Computed values

- La4Rh2Br3 (P-3m1): optB86b-vdW volume 29.9 Å³/atom
- Ce2Ni2Zn (Immm): r²SCAN volume 18.7 Å³/atom
- orthorhombic TaTe5 (#63): r2SCAN+rVV10 volume 31.5 Å³/atom
- monoclinic Pd20CuAu15 (#12), NSP calculation: r²SCAN volume 15.9 Å³/atom
- Gd2Co2AlC (Immm): r²SCAN volume 17.4 Å³/atom
- tetragonal LiMg2Ag2 (#139): r²SCAN volume 17.9 Å³/atom
- tetragonal Pt5TlP (#123): r²SCAN volume 16.1 Å³/atom
- monoclinic CaRh3 (#12): r²SCAN volume 17.2 Å³/atom
- monoclinic Ba7InTa16O48 (#8): B3LYP volume 16.0 Å³/atom
- NbGe (P213): r²SCAN volume 16.9 Å³/atom
- hexagonal LaRh6GaGe3 (#187): r²SCAN volume 15.8 Å³/atom
- CaGeN (P4/nmm): r²SCAN volume 15.9 Å³/atom
- cubic TiCo4Ga3 (#229): r²SCAN volume 12.0 Å³/atom
- Ag2ZnIn2S5 (C2221): r²SCAN volume 23.5 Å³/atom
- rhombohedral InF3 (indium trifluoride) (#167): r²SCAN volume 14.8 Å³/atom [lab value: volume 15.19 Å³/atom (diffraction)]
- hexagonal BaRh3Ga2 (#191): r²SCAN volume 18.3 Å³/atom
- cubic TaH2 (tantalum dihydride) (#225): r²SCAN volume 7.6 Å³/atom
- monoclinic SnBr2F2 (#15): r2SCAN+rVV10 volume 24.9 Å³/atom
- hexagonal perovskite barium nickel trioxide: r2SCAN+U+rVV10 volume 13.0 Å³/atom [lab value: volume 13.20 Å³/atom (diffraction)]
- Ba15CrP48 (P1): r2SCAN+rVV10 volume 24.7 Å³/atom
- Ca8La8Co7Nb8VO48 (P1): r2SCAN+U volume 12.4 Å³/atom
- orthorhombic Cs3InAs2 (#72): r2SCAN+rVV10 volume 39.4 Å³/atom
- Fe2GaO6 (P321): r²SCAN volume 9.3 Å³/atom
- rhombohedral Ba2BN2Br (#166): r2SCAN+rVV10 volume 25.1 Å³/atom
- monoclinic AgZnPO4 (silver zinc phosphate) (#14): r²SCAN volume 14.0 Å³/atom [lab value: volume 14.08 Å³/atom (296 K, diffraction)]
- cubic Y3CBi (#221): r²SCAN volume 23.8 Å³/atom
- tetragonal CrMnPt6 (#123): r²SCAN volume 14.9 Å³/atom
- MgNiSnO4 (P4122): r²SCAN volume 11.4 Å³/atom
- monoclinic KBiO2 (#15): r²SCAN volume 19.1 Å³/atom [lab value: volume 18.92 Å³/atom (diffraction)]
- hexagonal LaNi3Ge2 (#194): r²SCAN volume 16.2 Å³/atom
- trigonal MnGe2I6 (#162): r2SCAN+rVV10 volume 34.9 Å³/atom
- monoclinic Ca2MnTaO6 (#11): r²SCAN volume 11.8 Å³/atom